Simulation summary

WMoSi4 [C2/m], +2% uniaxial strain along [100], other dimensions held by PBEsol -> ΔE vs. the undeformed cell 8.278 meV/atom, uniaxial tensile stress (negative in compression) 9.779 GPa
CaPdCoP2 [I-4m2] by PET-OMat-S (machine-learned potential) -> shear modulus (VRH average) 61.33 GPa, E_VRH 155.1 GPa, maximum zone-centre vibrational frequency of the computational cell 375.0 1/cm, Poisson's ratio (Voigt–Reuss–Hill average) 0.264, longitudinal sound speed in the polycrystalline material 5.795 km s⁻¹, transverse sound velocity vt of the polycrystalline aggregate 3.280 km s⁻¹
LiBr, sheet, +3.2% biaxial strain in its plane by HSE06@PBE -> electron affinity 1.75 eV
CoCu [P-6m2], -0.8% uniaxial strain along [11-20] by PBEsol -> cell volume per atom 10.9 Å^3/atom
Y6InC2Pb [P4/mmm] by PET-OMAD-S (machine-learned potential) -> elastic modulus C44 61.26 GPa
TiNb3Co8 [P-4m2] by PW91 -> density of electronic states g(E) within roughly 0.4 eV on either side of the Fermi level 1.465 states/eV per atom
B-tantalum pentoxide by HSE06@PBE -> theoretical band gap 4.97 eV; vs experiment: Ta2O5 (phase not stated): band gap = 4.0 eV
Si5Ge7P16 [P1] by HSE06@PBE -> theoretical band gap 0.92 eV
cadmium sulfide [P3121] by TPSS (remark: doubtful: it includes the strain energy of another functional's geometry) -> energy relative to zinc blende 76.17 meV/atom
Na4LiBr5 [I4/mmm], -0.5% [001] uniaxial strain by PBE (remark: without LO-TO splitting) -> ω_max(Γ) 234 1/cm
InGa2AlAs4 [P-4m2], -2.4% [100] uniaxial strain by GFN1-xTB (tight binding) -> lowest zone-center optical phonon frequency (negative if imaginary) 27.48 1/cm
In8TeSSe6 [Cm], +1.6% biaxial strain in the (100) plane, other dimensions held by r2SCAN -> mh* (harmonic average over directions) 0.209 m0
GeSi3O8 [Immm] by PBEsol -> cell volume per atom 8.2 Å^3/atom
In3GaAl2N6 [Cm], -2% [100] uniaxial strain by r2SCAN -> theoretical direct band gap 1.105 eV
CaAgZn [C2/m] by PBEsol -> minimum first-shell coordination distance d_min of Ca 3.129 Å, distance from Ca to its farthest first-shell neighbor 3.817 Å
yttrium niobate [P-4m2] by rVV10 (remark: doubtful) -> effective mass of electrons 0.63 m0
Ga3B2As4Sb [R3m], +1% biaxial strain in the (0001) plane by PBE -> ΔE vs. the undeformed cell 1.964 meV/atom, mean in-plane stress σ∥ (positive = tensile) 1.495 GPa
Ti3HfCP3 [R3m] by PBE -> density of electronic states g(E) within roughly 0.2 eV on either side of the Fermi level 0.481 states/eV per atom
Cs2ClBr [P4/mmm], -1.5% biaxial strain in the (001) plane by PBEsol+D3(BJ) -> effective mass of electrons 0.49 m0
Heusler MnPd2Sb [Fm-3m] by PBE+D2 -> density of electronic states g(E) within roughly 0.2 eV on either side of the Fermi level 0.421 states/eV per atom, average Fermi velocity 5.450 10⁵ m/s, spin polarization P close to the Fermi level -14.71 %, maximum local spin moment 3.958 Bohr magnetons; vs experiment: ordered moment = 4.4 μB (for Mn, magnetic and neutron diffraction study)
LuNbSe4 [P-6m2], (0001)-plane biaxial strain: +0.5% by PBE+D3(BJ) -> density of electronic states g(E) within roughly 0.2 eV on either side of the Fermi level 1.093 states/eV per atom, ΔE vs. the undeformed cell 0.612 meV/atom, mean in-plane stress σ∥ (positive = tensile) 0.607 GPa
Zn6CN2Te [Pmn21] by PBE -> cell volume per atom 19.7 Å^3/atom
YCo4Ni2Ga6 [Immm] by PBE -> a 5.061 Å, lattice parameter b 8.166 Å, lattice constant c 8.624 Å
Zn4SnSiO8 [I-4] by rigid-ion Morse (force field) -> cell volume per atom 12.4 Å^3/atom